AlGa<sub>2</sub>As<sub>3</sub> [I-4m2] by CHGNet 0.3.0 (machine-learned potential) => volume per atom 23.7 Å3/atom
A15 Mo3Si [Pm-3n], -2% biaxial strain in the (110) plane by PBE => volume per atom 14.4 Å3/atom; vs measured: unstrained Mo3Si (Pm-3n): volume 14.58 Å³/atom (diffraction)
Ta<sub>6</sub>C<sub>2</sub>N [P312], +0.75% biaxial strain in the (0001) plane by PBE => volume per atom 13.9 Å3/atom
C15 HfZn<sub>2</sub> by PET-OMat-S (machine-learned potential) => volume per atom 16.5 Å3/atom; vs measured: volume 16.34 Å³/atom (diffraction)
LiInS<sub>2</sub> [P3m1] by r2SCAN+D3(BJ) => volume per atom 22.4 Å3/atom; vs measured: LiInS2 (Pna21): volume 22.43 Å³/atom (diffraction)
Mg<sub>2</sub>TiGeO<sub>6</sub> [R3] by PBE => volume per atom 10.3 Å3/atom
ScGaAl<sub>2</sub>O<sub>6</sub> [R3], +4.5% biaxial strain in the (0001) plane by PBE => volume per atom 10.5 Å3/atom
Ca2OsH6 [Fm-3m] by PET-OMAD-S (machine-learned potential) => volume per atom 10.1 Å3/atom
IrO<sub>2</sub> [Pa-3], +1% biaxial strain in the (111) plane by PBEsol => volume per atom 9.7 Å3/atom; vs measured: unstrained IrO2 (P42/mnm): volume 10.68 Å³/atom (diffraction)
GaAlO<sub>3</sub> [R3c], +0.75% biaxial strain in the (10-10) plane by PBEsol => volume per atom 9.2 Å3/atom
Rb<sub>3</sub>YF<sub>6</sub> [I4/mmm] by PBE+U => volume per atom 23.7 Å3/atom; vs measured: volume 20.16 Å³/atom (diffraction)
SnCuO2 [P4mm] by vdW-DF-C09 (remark: doubtful: it relaxed to a cell whose proportions differ from the given one's by over 8%) => volume per atom 14.2 Å3/atom
A15 V3Si [Pm-3n], +2% biaxial strain in the (001) plane by MACE-MPA-0 (machine-learned potential) => volume per atom 13.0 Å3/atom; vs measured: unstrained V3Si (Pm-3n): volume 13.24 Å³/atom (diffraction)
HfZr<sub>3</sub>C<sub>2</sub>N<sub>2</sub> [Cm], -4.5% biaxial strain in the (001) plane by LDA => volume per atom 11.2 Å3/atom
GeSiCSn [P3m1] by rev-vdW-DF2 => volume per atom 18.0 Å3/atom
Ti<sub>5</sub>C<sub>2</sub>N<sub>3</sub> [R-3m], +1% biaxial strain in the (0001) plane by GFN1-xTB (tight binding) => volume per atom 9.6 Å3/atom
ordered AgCl<sub>0.25</sub>I<sub>0.75</sub> [P3m1] by PBE+D3(BJ) => volume per atom 29.3 Å3/atom
PtSe<sub>2</sub> [Pa-3] by MACE-MPA-0 (machine-learned potential) => volume per atom 20.0 Å3/atom; vs measured: PtSe2 (P-3m1): volume 20.18 Å³/atom (diffraction)
Ge<sub>3</sub>C [P3m1], -1.2% biaxial strain in the (10-10) plane by GFN1-xTB (tight binding) => volume per atom 18.2 Å3/atom
Ta2Ru2Ni3Si8 [R3m], +1% biaxial strain in the (0001) plane by PBEsol => volume per atom 14.7 Å3/atom
SnBi<sub>2</sub>Sb<sub>2</sub>Te<sub>7</sub> [P-3m1], at 1 GPa by PET-OMat-S+D3(BJ) (machine-learned potential) => volume per atom 31.7 Å3/atom
NaInO<sub>2</sub> [R-3m], +2.4% biaxial strain in the (0001) plane by PBEsol => volume per atom 12.8 Å3/atom
B2 TlBr by PBE => volume per atom 33.2 Å3/atom; vs measured: volume 31.52 Å³/atom (diffraction)
TaNbN2 [Imm2], -3% biaxial strain in the (100) plane by PET-OMAD-S (machine-learned potential) => volume per atom 10.2 Å3/atom